Computed values

Q: What does PBE give for La$_2$PtZn [P4/mmm]?
A: The atomic volume is 26 Å³ per atom.

Task: estimate the LDA result for HfZrO$_4$ [P-4m2] (remark: doubtful).
Answer: direction-averaged hole mass m$_h$ (harmonic mean) 1.581 m_0

Task: estimate the PW91 result for BaNi$_2$Sb$_2$O$_8$ [R3] (remark: doubtful: it includes the strain energy of another functional's geometry).
Answer: E$_f$ -1.3 eV/atom

Q: What does r2SCAN give for YSc$_3$AlN$_5$ [Cm]?
A: The electron effective mass is 0.30 m_0.

Task: estimate the PBE result for tridymite-type AlPO$_4$ [P6$_3$mc] (-2.4% (0001) biaxial strain).
Answer: electron effective mass 0.61 m_0

Q: What does GFN1-xTB (tight binding) give for SiGe [P-6m2] (remark: doubtful: the gap is so narrow that the bands may be crossed or inverted)?
A: The theoretical band gap is 0.1 eV.
As measured, Si0.5Ge0.5 (alloy, amorphous) has an optical gap of 1.43 eV (film, hydrogenated a-Si,Ge:H, about 50 at.% Ge, magnetron sputtered, Tauc plot).

Q: What does PBEsol give for 33R-SiC?
A: The E$_f$ is -0.3 eV/atom.
Experimentally, SiC (cubic, beta, F-43m) has a formation enthalpy of -65.3 kJ/mol (298.15 K).

Task: estimate the WC result for CeHf$_3$Si$_4$ [Pm] (+1% [100] uniaxial strain) (remark: doubtful).
Answer: electronic density of states near the Fermi level (within about 0.2 eV) 0.676 states/eV per atom

Q: What does MACE-MPA-0 (machine-learned potential) give for La2ScAlO6 [P4/mmm]?
A: The lowest Γ-point phonon frequency excluding acoustic modes (imaginary reported as negative) is -94.71 cm⁻¹.

Task: estimate the GFN1-xTB (tight binding) result for RuCo2NiSi8 [C2/m] (-1% biaxial strain in the (010) plane).
Answer: strain energy 1.393 meV/atom and half-trace of the in-plane stress tensor (compression negative) -1.687 GPa

Task: estimate the PBEsol result for SrMn$_2$As$_2$ [P-3m1] (ferromagnetically ordered).
Answer: electronic density of states near the Fermi level (within about 0.4 eV) 0.814 states/eV per atom, degree of spin polarisation around E$_F$ -8.44 % and maximum spin magnetic moment on a single atom 2.372 μB
When SrMn2As2 (trigonal CaAl2Si2-type, P-3m1) is measured, the ordered moment is 3.6 μB (for Mn, neutron diffraction).

Q: What does SevenNet-l3i5 (machine-learned potential) give for a 2D sheet of Ge$_2$SSe?
A: The lowest Γ-point phonon frequency excluding acoustic modes (imaginary reported as negative) is 63.79 cm⁻¹.

Q: What does WC give for FeB$_2$ [P6/mmm]?
A: The electronic density of states near the Fermi level (within about 0.2 eV) is 0.645 states/eV per atom, the ⟨v$_F$⟩ is 3.396 10⁵ m/s, the degree of spin polarisation around E$_F$ is -47.57 % and the maximum spin magnetic moment on a single atom is 0.614 μB.

Task: estimate the HSEsol result for Ag$_2$Se [Cmcm] (unrelaxed symmetry: Cmcm).
Answer: theoretical band gap 1.2 eV
Measurements on Ag2Se (β) find a band gap of 0.07 eV.

Task: estimate the PBEsol result for K$_4$ZnP$_2$ [R-3m] (remark: doubtful).
Answer: static ε$_r$ 9

Q: What does PBEsol give for Mg$_2$B [P4$_2$/mnm]?
A: The electronic density of states near the Fermi level (within about 0.2 eV) is 0.350 states/eV per atom.

Q: What does LDA give for cubic perovskite SrNbO$_3$ [Pm-3m] (+1% (001) biaxial strain)?
A: The electronic density of states near the Fermi level (within about 0.2 eV) is 0.252 states/eV per atom.

Q: What does PBEsol give for Zr$_3$Co$_3$Ge$_2$Si [P-6]?
A: The electronic density of states near the Fermi level (within about 0.2 eV) is 0.707 states/eV per atom, the degree of spin polarisation around E$_F$ is 5.50 % and the maximum spin magnetic moment on a single atom is 0.204 μB.

Q: What does PBE give for Ta3W2Ru5 [P2/m] (at 16 GPa)?
A: The electronic density of states near the Fermi level (within about 0.2 eV) is 0.600 states/eV per atom.

Q: What does MACE-MPA-0+D3(BJ) (machine-learned potential) give for InCu$_7$O$_4$ [C2/m] (-1% [001] uniaxial strain)?
A: The atomic volume is 14 Å³ per atom.

Q: What does GLLB-SC give for a sheet of ZrSnN2Cl2 (+2% biaxial strain in its plane)?
A: The theoretical direct gap E$_g$,dir is 3.184 eV.

Task: estimate the PET-OMat-S+D3(BJ) (machine-learned potential) result for Hg$_2$STe [P3m1].
Answer: Voigt–Reuss–Hill shear modulus 8.91 GPa, Hill-averaged Young's modulus 25.05 GPa, elastic constant C$_{11}$ 57.69 GPa, elastic constant C$_{12}$ 37.12 GPa, elastic constant C$_{13}$ 35.30 GPa and elastic constant C$_{33}$ 68.44 GPa

Task: estimate the r2SCAN+D3(BJ)-ATM result for MgTiO$_3$ [P4mm].
Answer: atomic volume 12 Å³ per atom
In experiments on MgTiO3 (R-3), the volume is 10.25 Å³/atom (diffraction).

Task: estimate the GFN1-xTB (tight binding) result for 2H-AlP (shear strain of +1.12% between the [11-20] and [0001] directions).
Answer: strain energy 0.261 meV/atom and shear stress σ$_s$ 0.345 GPa

Task: estimate the r2SCAN+SOC result for a 2D sheet of TaS$_2$.
Answer: electronic density of states near the Fermi level (within about 0.2 eV) 0.529 states/eV per atom and average in-plane Young's modulus Y$_{2D}$ 96.28 N/m

Q: What does PBE0@PBE give for a 2D sheet of InSe (ε$_{biax}$ = +3% in plane)?
A: The theoretical band gap is 2.1 eV.

Task: estimate the PBE result for WVO$_4$ [Pmma] (-1% [100] uniaxial strain).
Answer: electronic density of states near the Fermi level (within about 0.4 eV) 0.516 states/eV per atom, degree of spin polarisation around E$_F$ 29.38 %, maximum spin magnetic moment on a single atom 1.390 μB, strain energy 0.214 meV/atom and uniaxial stress (tension positive) -0.339 GPa

Q: What does PBEsol give for orthorhombic NiSi [Pnma] (P = 10 GPa)?
A: The atomic volume is 11 Å³ per atom.
Measurements on NiSi (Pnma) at ambient pressure find a volume of 12.10 Å³/atom (diffraction).

Q: What does WC give for Al$_2$AsSb [R3m]?
A: The incompressibility is 61 GPa.

Task: estimate the TPSS result for a 2D sheet of PbO (ε$_{biax}$ = +0.5% in plane).
Answer: EA 1.9 eV

Task: estimate the SevenNet-0 (machine-learned potential) result for NaMnH$_3$ [Pm-3m] (remark: not the ground state).
Answer: Voigt–Reuss–Hill shear modulus 30.59 GPa, Hill-averaged Young's modulus 77.68 GPa, highest Γ-point phonon frequency of the simulation cell 1584 cm⁻¹, ν (Hill average) 0.270, speed of sound (longitudinal, polycrystalline) 5.727 km/s and isotropic aggregate V$_S$ 3.216 km/s

Task: estimate the LDA result for MgNiCr$_4$O$_8$ [F-43m].
Answer: maximum spin magnetic moment on a single atom 2.646 μB